Simulation summary

With RPBE, we obtain for the (001) surface of stishovite (SiO2) (space group P42/mnm) (5.4 Å film) an ionization potential (IP) of 7.9 eV. In the lab, SiO2 (amorphous) shows an ionisation energy of 9.4 eV.
Calculations on the (100) surface of Pb3CdTe4 (lead cadmium telluride) (space group C2/m) (7.3 Å thick film) with r²SCAN yield an electron affinity χ of 3.7 eV.
With SevenNet-0 (machine-learned potential), we obtain for Ta4N5 (tantalum nitride) (space group I4/m) an atomic volume of 11 Å3/atom.
Calculations on an atomically thin sheet of 1T-titanium diselenide (5L) with PBE+rVV10L yield a work function φ of 5.4 eV.
With GGA-PBE, we obtain for an atomically thin sheet of YZrCl2 (yttrium zirconium chloride) (remark: doubtful) a work function φ of 4.9 eV.
Calculations on Br4Cd2F2Zn (space group I4/mmm) with GGA-PBEsol yield a static dielectric constant of 16.
Calculations on an atomically thin sheet of Bi2Sb2SeTe5 with PBE0@PBE (remark: doubtful) yield an ionization potential (IP) of 5.7 eV.
With r²SCAN, we obtain for PtNi2Si6 (platinum nickel silicide) (space group P-3m1) a near-Fermi-level density of states (DOS, window half-width ≈ 0.2 eV) of 0.287 states/eV per atom.
Calculations on Al2AsP (space group Pmn2_1) with LDA (remark: doubtful) yield a hole effective mass (harmonic mean over directions) of 0.451 m0.
Calculations on the (010) surface of W-Mo compound WMo (space group Cmmm) (4.4 Å thick film) with vdW-DF (remark: doubtful: it includes the strain energy of another functional's geometry) yield a surface energy per unit area of 2.8 J m⁻².
With GGA-PBEsol, we obtain for Br3ClH8Li4O4 (space group Pm) an average bond length from Br to its 2 closest atoms of 2.265 Å.
Calculations on Ag2Sb2Se3Te (space group I4/mmm) with SevenNet-l3i5 (machine-learned potential) yield a max. Γ phonon freq. (computed cell) of 122.2 cm⁻¹.
With GGA-PBEsol, we obtain for the (110) surface of rock-salt tin selenide (space group Fm-3m) (8.4 Å thick film) a calculated minimum direct band gap of 0.666 eV. Experimentally, bulk SnSe (orthorhombic layered, Pnma) has a smallest direct gap of 1.06 eV (single crystal, 300 K, spectroscopic ellipsometry).
Calculations on N substituting for O (site 2 of 3) in TiSi3O8 (space group Immm) (1 in 24) with GGA-PBEsol yield an a of 5.546 Å, a lattice constant b of 6.053 Å, a cell parameter along the c axis of 6.179 Å, an average of the 3 shortest interatomic distances from the doping site of 1.862 Å and a per-atom volume change ΔV/V0 of 0.686 %.
With LDA, we obtain for the (111) surface of K2S (potassium sulfide) (space group Fm-3m) (8.3 Å thick film) a surface energy per unit area of 0.2 J m⁻².
With GGA-PBEsol, we obtain for a neutral N_i center in Ti4GaAlC2 (titanium gallium aluminum carbide) (space group P-6m2) (32-atom simulation cell) a near-Fermi-level density of states (DOS, window half-width ≈ 0.4 eV) of 0.433 states/eV per atom.